Calculations on intermetallic W2CoAl3 (space group R-3m) with HSE06 yield a calculated band gap of 0.00 eV.
Calculations on BaGa2HfO6 (barium gallium hafnium oxide) (space group R-3) with HSE06 yield a calculated band gap of 5.12 eV.
Calculations on magnesium germanium phosphide (space group Fdd2) with PBEsol yield a calculated band gap of 1.29 eV. As measured, MgGeP2 (sphalerite, F-43m) has a band gap of 2.0 eV.
With GW (G0W0@HSE06), we obtain for Ga2AlN3 (gallium aluminum nitride) (space group P3m1) a calculated band gap of 4.38 eV. In the lab, Ga2AlN3 (alloy, P63mc) shows a band gap of 4.09 eV (film, photoluminescence peak).
Calculations on B2 TiRu (space group Pm-3m) (+6.75% shear strain between [110] and [001]) with HSE06 yield a calculated band gap of 0.00 eV. Measurements on unstrained TiRu (B2, Pm-3m) find a band gap of 0 eV (a metal, no gap).
Calculations on Pb4Sn3Te7 (lead tin telluride) (space group R3m) with HSE06 yield a calculated band gap of 0.74 eV.
With r2SCAN+rVV10, we obtain for scandium oxyiodide (space group C2/m) (biaxially strained by -3% in the (100) plane) a calculated band gap of 2.18 eV.
With HSE06, we obtain for FeNi2Se4 (iron nickel selenide) (space group C2/m) (magnetic ordering: UUD) a calculated band gap of 0.00 eV. In the lab, FeNi2Se4 (C2/m) shows a band gap of 0 eV (metallic, no gap).
Calculations on MgCdHg2Se4 (space group P-1) (+2.4% biaxial strain in the (010) plane, other dimensions held) with LC-ωPBE yield a calculated band gap of 6.69 eV.
Calculations on Ga3N2P (space group R32) with HSE12s yield a calculated band gap of 2.92 eV.
Calculations on Mg4Hg2STe5 (space group P3m1) with LDA yield a calculated band gap of 0.00 eV.
With PBEsol, we obtain for chalcopyrite copper aluminum disulfide (biaxially strained by +0.5% in the (001) plane) a calculated band gap of 1.74 eV. When unstrained CuAlS2 (I-42d) is measured, the band gap is 3.49 eV (300 K, optical).
With GLLB-SC, we obtain for Sr2AsBr (space group R-3m) (in the Sr2AsCl lattice) a calculated band gap of 3.06 eV.
Calculations on intermetallic Sc3AuIn2 (space group P4/mmm) with HSE06 yield a calculated band gap of 0.00 eV.
With LAK, we obtain for intermetallic TaNbPd (space group P4/nmm) a calculated band gap of 0.00 eV.
With GLLB-SC, we obtain for chalcopyrite CuGaTe2 (space group I-42d) (-1.5% uniaxial strain along [100]) a calculated band gap of 0.95 eV. In the lab, CuGaTe2 (I-42d) shows a band gap of 1.24 eV (300 K, p-type).
With evGW0@r2SCAN, we obtain for Cd2HgSe3 (space group Imm2) a calculated band gap of 0.83 eV.
Calculations on Sc2STe2 (space group R-3m) (biaxially strained by +1.6% in the (0001) plane, cell otherwise fixed) with r2SCAN+rVV10 yield a calculated band gap of 0.35 eV.
With DD-r2SCANH, we obtain for Al3In3P4As2 (space group P3m1) (biaxially strained by +3% in the (0001) plane) a calculated band gap of 1.80 eV.
With PBEsol+DMFT, we obtain for manganese tetraboride (space group Immm) ([001]–[100] shear strain: +1.5%) a calculated band gap of 0.00 eV.
With PBEsol+DMFT, we obtain for Ba4TiRuO8 (barium titanium ruthenium oxide) (space group Cmmm) (under uniaxial strain of -1.5% in the [010] direction) a calculated band gap of 0.44 eV.
Calculations on intermetallic CaIrGaSn (space group Cmc21) (at 0.5 GPa) with HSE12s+SOC yield a calculated band gap of 0.00 eV.
With LDA, we obtain for C5H10N10O2 (space group P-1) a calculated band gap of 3.14 eV.
With r2SCAN, we obtain for SrCaAg2AsP (space group P-3m1) (+3% biaxial strain in the (0001) plane) a calculated band gap of 0.16 eV.
With LDA, we obtain for intermetallic Nb5Ag3 (space group C2/m) a calculated band gap of 0.00 eV.
With HSE12, we obtain for Zr3AlO (space group Cmcm) (+1.5% biaxial strain in the (001) plane, other dimensions held) a calculated band gap of 0.00 eV.
With PBEsol, we obtain for CrCo2Ge (chromium cobalt germanide) (space group P4/mmm) (at 2 GPa) a calculated band gap of 0.00 eV.
With PBEsol+DMFT, we obtain for Ti2Br5Cl (space group Amm2) a calculated band gap of 0.00 eV.
With r2SCAN, we obtain for NiAs-type VS (space group P63/mmc) (at 2.5 GPa) a calculated band gap of 0.00 eV.
With PBEsol+DMFT, we obtain for Cu2FeAlO4 (copper iron aluminum oxide) (space group P312) a calculated band gap of 2.60 eV.
With r2SCANh, we obtain for Ca3CdO4 (calcium cadmium oxide) (space group Pmmm) a calculated band gap of 3.55 eV.
Calculations on Ba3SrZn3Cl14 (barium strontium zinc chloride) (space group P31m) with HSE06 yield a calculated band gap of 5.46 eV.